Simulation summary

| Crystal | Space group | System | lab value | Method | Remark | Result |
|---|---|---|---|---|---|---|
| tetragonal ordered Ge₀.₅Si₂.₅N₄ | I-4, no. 82 | neutral nitrogen vacancy (V_N) (next to 1 Ge and 2 Si), 28-site supercell | - | DFT (PBE) | - | average outward displacement of the defect's nearest neighbors -0.084 Å; largest host-atom relaxation distance 0.342 Å |
| MgPb | R-3m | (10-10) surface, 9.3 Å film | - | PET-MAD-S 1.6 (machine-learned potential) | - | γ_surf 0.5 J/m^2 |
| orthorhombic palladium monosilicide(001) | - | 6.0 Å thick film | - | DFT-LDA | - | γ_surf 1.9 J/m^2 |
| NaIn2 | P6/mmm | (10-11) surface, 5.5 Å film | - | PBE+D3 | - | mean density of states in a window of roughly ±0.2 eV centred on E_F 0.710 states/eV per atom |
| rutile (titanium dioxide) | - | neutral titanium vacancy (V_Ti), 24-site supercell | - | DFT (PBEsol) | doubtful: the moment doesn't fit the electron count, so bands are partly filled on this k-mesh | cell spin magnetic moment 3.657 μ_B; highest spin magnetic moment among all atomic sites 0.312 μ_B |
| PdNiSi2 | P21 | (001) surface, 9.3 Å film | - | DFT (PBE) | - | mean density of states in a window of roughly ±0.2 eV centred on E_F 0.342 states/eV per atom |
| monoclinic Hf₅Al₂C₃ (hafnium aluminum carbide) | C2/m, no. 12 | - | - | r2SCAN meta-GGA | - | mean density of states in a window of roughly ±0.4 eV centred on E_F 0.265 states/eV per atom |
| rhombohedral GeSb₂S₂Te₂ | R3m, no. 160 | - | - | rev-vdW-DF2 | - | average volume per atom 27 Å³/atom |
| GeSb₂Se₄ | - | neutral selenium antisite on the germanium site (Se_Ge) in a sheet, 28-site supercell | - | rev-vdW-DF2 | doubtful | conduction band minimum below the vacuum level 4.8 eV |
| α-sodium cobalt oxide(11-20) | - | 8.7 Å thick film | - | HSE06 hybrid DFT | - | IP 4.9 eV |
| monoclinic ordered Ta₁.₅Nb₀.₅O₅ | Pm, no. 6 | - | - | revPBE | - | calculated electronic band gap 2.8 eV |
| MoN | P63/mmc | - | - | DFT (PBEsol) | - | mean density of states in a window of roughly ±0.2 eV centred on E_F 0.374 states/eV per atom |
| nickel(001) | - | 8.7 Å thick film | - | DFT (PBEsol) | - | nearest-neighbor distance averaged over all atoms 2.414 Å; film thickness (nucleus to nucleus) 6.836 Å; shortest interatomic distance 2.406 Å |
| rutile hafnium oxide(100) | - | 4.9 Å thick film | bulk HfO2 (phase not stated): smallest direct gap 5.9 eV | HSE06@PBE | - | calculated direct gap E_g,dir 6.007 eV |
| 6H-silicon carbide | P6₃mc, no. 186 | - | band gap 3.0 eV (6H, UV-Vis-NIR transmission) | HSE06 hybrid DFT | - | calculated width of the largest electronic gap close to E_F 2.945 eV; calculated energy of the lowest unoccupied state relative to the highest occupied state 2.945 eV |
| awaruite (FeNi₃) | - | (111) surface plane, 4.0 Å thick film | - | DFT-LDA | - | γ_surf 2.6 J/m^2 |
| FeMoSi2 | P21 | (001) surface, 9.4 Å film | - | r2SCAN meta-GGA | - | mean density of states in a window of roughly ±0.2 eV centred on E_F 0.565 states/eV per atom; spin polarization near the Fermi level -21.11 %; highest spin magnetic moment among all atomic sites 2.149 μ_B |
| cubic ordered Sn₀.₅Ge₀.₅(110) | F-43m, no. 216 | d_slab = 10.8 Å, hydrogen termination | - | DFT (PBEsol) | - | z_max − z_min of the non-H nuclei in the slab 8.557 Å; minimum interatomic distance excluding H atoms 2.621 Å |
| w-BN | P63mc | O substituting for N, under -0.75% of biaxial strain in the (0001) plane, 1 in 18 | - | DFT (PBEsol) | - | substitution energy 3.1 eV |
| anatase-type tin dioxide | I4₁/amd, no. 141 | - | SnO2 (rutile, P42/mnm): band gap 3.8 eV (powder, UV-vis-NIR diffuse reflectance) | HSE06 hybrid DFT | - | calculated width of the largest electronic gap close to E_F 3.388 eV; calculated energy of the lowest unoccupied state relative to the highest occupied state 3.388 eV |
| barium telluride | - | slab cut parallel to the (110) plane, thickness ≈ 10 Å | - | DFT-LDA | - | calculated electronic band gap 1.4 eV |
| orthorhombic CaSrC₂O₆ | Pmc2₁, no. 26 | - | volume 12.24 Å³/atom (diffraction) | r2SCAN meta-GGA | - | average volume per atom 12 Å³/atom |
| tetragonal intermetallic TiAu₄(110) | I4/m, no. 87 | 9.1 Å thick film | - | r2SCAN meta-GGA | - | γ_surf 1.3 J/m^2 |
| cubic intermetallic Li₃Pb | Fm-3m, no. 225 | - | - | r2SCAN meta-GGA | - | mean density of states in a window of roughly ±0.4 eV centred on E_F 0.319 states/eV per atom |